With DFT-r2SCAN, we obtain for Ag3 Pt2 in P2/m, #10 a cell parameter a of 6.969 Å, a lattice constant b of 2.803 Å and a cell length c of 8.684 Å. With DFT-r2SCAN, we obtain for Ge2 Y3 in P4/mbm, #127 a cell parameter a of 7.588 Å, a cell length c of 4.257 Å, a volumetric mass density of 5.582 g/cm^3, an average nearest-neighbor distance of 2.893 Å and a minimum atomic pair distance r_min of 2.692 Å. With DFT-PBEsol, we obtain for a thin (010)-oriented layer of Hf2 In3 Zr1 (~13 Å thick ({110} of the parent tetragonal lattice)) a cell parameter a of 4.369 Å, a lattice constant b of 4.389 Å, an average nearest-neighbor distance of 3.060 Å and a z_max − z_min of the atomic positions of 11.15 Å. With DFT-r2SCAN, we obtain for the Lu_Y defect in Cu1 Mg1 Y1 in P-62m, #189 (with 11.1% lutetium) a cell parameter a of 7.433 Å, a cell length c of 3.983 Å, an average of the 11 shortest interatomic distances from the doping site of 3.148 Å and a change in cell volume per atom of -0.649 %. With DFT-r2SCAN, we obtain for the Si_In defect (site 5 of 5) in Ga1 In7 S8 in Pm, #6 (with 7.14% silicon) a cell parameter a of 4.657 Å, a lattice constant b of 7.762 Å, a cell length c of 10.59 Å, an average of the 4 shortest interatomic distances from the doping site of 2.379 Å and a change in cell volume per atom of -2.313 %. Calculations on the Tl_Pb defect in C1 Cs1 F1 O3 Pb1 in P-6m2, #187 (1 out of 6) with DFT-r2SCAN yield a cell parameter a of 5.408 Å, a cell length c of 4.972 Å and a change in cell volume per atom of -0.496 %. Calculations on Zr2Sn2S5Se3 in P3m1 with r2SCAN+D3(BJ) yield a cell parameter a of 3.723 Å and a cell length c of 24.02 Å. With DFT-r2SCAN, we obtain for the Pd_Co defect in Co1 Mo1 Ru10 in R-3, #148 (1 out of 4) a cell parameter a of 4.661 Å, a cell length c of 25.91 Å, an average of the 12 shortest interatomic distances from the doping site of 2.718 Å and a change in cell volume per atom of 0.662 %. With DFT-PBEsol, we obtain for the Pd_Cu defect in Co4 Cu1 Ni1 in P-6, #174 (1 out of 6) a cell parameter a of 4.276 Å, a cell length c of 4.032 Å, an average of the 12 shortest interatomic distances from the doping site of 2.502 Å and a change in cell volume per atom of 1.099 %. Calculations on Ba1 Hg2 in Imma, #74 with DFT-r2SCAN yield a cell parameter a of 5.192 Å, a lattice constant b of 8.144 Å and a cell length c of 8.936 Å. Calculations on Pb6 S2 Se1 Te3 in C2, #5 with DFT-r2SCAN yield a cell parameter a of 7.715 Å, a lattice constant b of 13.41 Å and a cell length c of 7.719 Å. Calculations on the N_O defect (site 3 of 6) in Au1 Cs1 I4 O12 in C2, #5 (with 4.17% nitrogen) with DFT-HSE06 yield a cell parameter a of 14.09 Å, a lattice constant b of 6.003 Å, a cell length c of 8.424 Å, an average of the 2 shortest interatomic distances from the doping site of 1.988 Å and a change in cell volume per atom of 1.107 %. Calculations on Mg3HfCo8 in P3m1 with DFT-PBEsol yield a cell parameter a of 4.754 Å and a cell length c of 7.788 Å. Calculations on the Pb_In defect (3-fold site) in Ba3 In5 in P6₃/mmc, #194 (1 out of 20) with DFT-r2SCAN yield a cell parameter a of 6.371 Å, a cell length c of 15.55 Å, an average of the 3 shortest interatomic distances from the doping site of 3.138 Å and a change in cell volume per atom of 0.157 %. With DFT-PBEsol, we obtain for the Al_Te defect in Br4 Cl2 Rb2 Te1 in I4/m, #87 (1 out of 4) a cell parameter a of 7.283 Å, a cell length c of 10.80 Å, an average of the 6 shortest interatomic distances from the doping site of 2.442 Å and a change in cell volume per atom of -2.924 %. With DFT-r2SCAN, we obtain for the Bi_Sr defect in Fe1 N3 Sr3 in P6₃/m, #176 (1 out of 12) a cell parameter a of 7.580 Å, a cell length c of 5.384 Å, an average of the 5 shortest interatomic distances from the doping site of 3.040 Å and a change in cell volume per atom of 0.378 %. Calculations on the Ag_Mg defect (11-fold site) in Mg3 Pt2 Sn2 in P6₃/mmc, #194 (1 out of 18) with DFT-r2SCAN yield a cell parameter a of 4.469 Å, a cell length c of 16.19 Å, an average of the 11 shortest interatomic distances from the doping site of 2.895 Å and a change in cell volume per atom of -0.297 %. With DFT-r2SCAN, we obtain for Ba4 Bi3 O12 Sc1 in Im-3m, #229 a cell parameter a of 8.571 Å. With DFT-r2SCAN, we obtain for WC-type WN a cell parameter a of 2.854 Å and a cell length c of 2.888 Å. Experimentally, WN (P-6m2) has a = 2.893, c = 2.826 Å (delta, hexagonal). With DFT-HSE06, we obtain for cubic CsPbBr3 in Pm-3m a cell parameter a of 5.961 Å, a volumetric mass density of 4.545 g/cm^3, an average nearest-neighbor distance of 3.228 Å and an average distance from Cs to its 12 nearest neighbors of 4.215 Å. In the lab, it shows a = 5.87 Å (diffraction). In the lab, CsPbBr3 (orthorhombic, Pnma) shows a density of 4.87 g/cm³ (300 K). With DFT-r2SCAN, we obtain for Sc4PtAu2Zn in R-3m a cell parameter a of 4.728 Å and a cell length c of 23.29 Å. Calculations on Mo2 Pt1 Ti3 in P4/mmm, #123 with DFT-r2SCAN yield a cell parameter a of 3.167 Å and a cell length c of 9.355 Å. Calculations on the Ti_V defect in Nb1 V1 W2 in F-43m, #216 (1 out of 8) with DFT-r2SCAN yield a cell parameter a of 6.320 Å, an average of the 8 shortest interatomic distances from the doping site of 2.766 Å and a change in cell volume per atom of 0.533 %. With DFT-PBEsol, we obtain for B1 NpTe a cell parameter a of 6.099 Å. When NpTe (Fm-3m) is measured, a = 6.198 Å (300 K). With DFT-r2SCAN, we obtain for As7 Ga8 Sb1 in P3m1, #156 a cell parameter a of 4.036 Å and a cell length c of 26.64 Å. With DFT-r2SCAN, we obtain for Br substituting for Te (site 1 of 4) in MgCd4SeTe4 in Cm (1 in 12) a cell parameter a of 15.15 Å, a lattice constant b of 4.597 Å, a cell length c of 11.18 Å, an average of the 4 shortest interatomic distances from the doping site of 2.957 Å and a change in cell volume per atom of 0.975 %. With DFT-PBEsol, we obtain for the Au_Cr defect (site 2 of 2) in Cr2 Mo1 O6 V1 in R3, #146 (1 out of 8) a cell parameter a of 4.884 Å, a cell length c of 14.26 Å, an average of the 6 shortest interatomic distances from the doping site of 2.490 Å and a change in cell volume per atom of 3.760 %. Calculations on Mn1 N4 P1 Zn2 in Fmm2, #42 with DFT-r2SCAN yield a cell parameter a of 6.326 Å, a lattice constant b of 6.327 Å and a cell length c of 8.536 Å. Calculations on Y4PtSe2S in P2/m with DFT-r2SCAN yield a cell parameter a of 7.085 Å, a lattice constant b of 3.983 Å and a cell length c of 7.131 Å. With DFT-r2SCAN, we obtain for Ca substituting for Ag in delafossite AgInO2 in R-3m (1 in 7) a cell parameter a of 3.294 Å, a cell length c of 19.16 Å, an average of the 2 shortest interatomic distances from the doping site of 2.170 Å and a change in cell volume per atom of 1.745 %. With DFT-PBEsol, we obtain for Ni1 Sb15 Te12 in Cm, #8 a cell parameter a of 14.68 Å, a lattice constant b of 8.497 Å and a cell length c of 14.07 Å. Calculations on P substituting for Se (next to 3 Pt) in ZrPtSe4 in C2/m (1 in 24) with r2SCAN+D3(BJ) yield a cell parameter a of 13.81 Å, a lattice constant b of 3.731 Å, a cell length c of 12.36 Å, an average of the 3 shortest interatomic distances from the doping site of 2.395 Å and a change in cell volume per atom of -1.486 %.